Li2PtIn [F-43m] was studied in DFT (r2SCAN), where its theoretical density equals 8.49 g cm⁻³, its energy above the lowest-energy combination of other phases equals -48 meV/atom, its cohesive energy equals 3.44 eV atom⁻¹ and its D(EF) equals 0.34 per eV per atom.
Within hybrid DFT (HSE06), tetragonal Bi2ZnO6 [P42/mnm] is found to have a theoretical electronic band gap of 0.51 eV. In the lab, it shows a band gap of 1.8 eV (approximate, n-type conductor).
Within DFT (r2SCAN), rock-salt zirconium mononitride is found to have a phonon-limited resistivity at 300 K along the most conductive direction (r2SCAN) of 14.20 uOhm cm, a ρ_max/ρ_min over crystal directions in r2SCAN of 1.00, an electrical resistivity due to phonon scattering at 77 K, calculated with Ziman's formula and the r2SCAN functional of 1.37 uOhm cm, a phonon-limited (1/ρ)(dρ/dT) at T = 300 K from r2SCAN of 0.421 % per K, a Drude mean free time of electrons at 300 K from the r2SCAN functional of 4.4 fs and an unscreened plasma frequency ωp from the r²SCAN functional of 8.90 eV. Experiment gives ZrN (Fm-3m) a plasma energy of 7.35 eV (film, 295 K, Drude-Lorentz fit to published optical spectra).
Within r2SCAN+U, hexagonal molybdenum(III) fluoride (MoF3) [P6322] (temperature: 300) (remark: without scattering by spins) is found to have a largest eigenvalue of κ_lat (r2SCAN+U, phonon BTE, T = 300 K) of 11.83 W m⁻¹ K⁻¹, a κl,avg (300 K, isotopically pure, BTE, r²SCAN+U) of 7.85 W m⁻¹ K⁻¹, an a-axis lattice thermal conductivity κ_lat at 300 K (r2SCAN+U, phonon BTE) of 5.72 W m⁻¹ K⁻¹, a b-axis κL at 300 K from the phonon BTE with r2SCAN+U of 5.72 W m⁻¹ K⁻¹ and a κL along c at 300 K (r2SCAN+U, phonon BTE) of 11.83 W m⁻¹ K⁻¹.
Within DFT (r2SCAN), Mg2CdV2O8 [P21/c] (temperature: 300) is found to have a maximum directional lattice thermal conductivity at 300 K from the Boltzmann transport equation with r2SCAN of 1.52 W m⁻¹ K⁻¹, a r2SCAN-BTE orientationally averaged lattice thermal conductivity at 300 K in the isotopically pure limit of 1.31 W m⁻¹ K⁻¹, a 4-phonon to total scattering rate ratio for heat-carrying modes (phonon BTE, r2SCAN, 300 K) of 23.6 %, a cutoff MFP giving half of the total lattice thermal conductivity at 300 K by the BTE with the r2SCAN meta-GGA of 1.1 nm, a lattice thermal conductivity along the a axis at 300 K from the Boltzmann transport equation with r2SCAN of 1.20 W m⁻¹ K⁻¹ and a κ_lat,b (300 K, BTE, r2SCAN) of 1.21 W m⁻¹ K⁻¹.
orthorhombic KGaAs4 [Pnma] (temperature: 900, bands: hse06, carriers: holes, doping: 19) was studied in AMSET without the carriers' screening of phonons (r2SCAN's bands fitted to HSE06's, with spin-orbit coupling), where its thermoelectric power from AMSET for 10¹⁹ holes/cm³ at 900 K equals 472 μV K⁻¹, its p-type PF_max (AMSET, 900 K) equals 13.9 μW/(cm K²), its doping-optimised p-type AMSET power factor along the most favourable axis at 900 K equals 38.7 μW/(cm K²), its AMSET peak σS² along the most favorable axis divided by σS² along the least favorable axis at equal p-type doping and 900 K equals 21.3 and its p-type zT_max at 900 K for an assumed κ_lat equals 0.73.
Within DFT (r2SCAN), ZrPtSi [F-43m] is found to have a volume per atom of 19.0 Å^3/atom. Measurements on ZrPtSi (Pnma) find a volume of 16.17 Å³/atom (295 K, diffraction).
Within DFT (r2SCAN), LiGaO2 [P41212] is found to have a net magnetization of 0.00 μB per atom.